tantalum(IV) carbide (F-43m) (under +2.25% shear between [001] and [110]) was studied in PET-MAD-S 1.6 (machine-learned potential) (remark: without LO-TO splitting), where its highest zone-center phonon frequency equals 643 cm⁻¹. wurtzite aluminium arsenide (P63mc) (under +1.5% shear between [0001] and [11-20]) was studied in LDA, where its lowest optical phonon at the zone centre (negative if imaginary) equals 67.82 cm⁻¹ and its mean electronic relative permittivity equals 9.488. When unstrained AlAs (F-43m) is measured, the electronic permittivity is 8.16. Within PBE, Pb2OFCl (Cmme) (under biaxial strain of +0.8% in the (001) plane) is found to have a lattice constant a of 5.881 Å, a lattice constant b of 12.94 Å, a lattice constant c of 5.860 Å, a density of 7.220 g/cm³, a mean distance to the nearest neighbour of 2.549 Å and a shortest distance from O to its first shell of neighbours of 2.345 Å. Measurements on Pb2OFCl (Cmme) find a = 5.729, b = 12.56, c = 5.729 Å (diffraction, on the paper's own axes). ZrNbMo2N4 (P2/m) (+1.5% biaxial strain in the (001) plane, other dimensions held) was studied in PET-OMat-S (machine-learned potential), where its energy relative to the unstrained cell equals 9.195 meV/atom and its mean in-plane stress, positive in tension equals 8.681 GPa.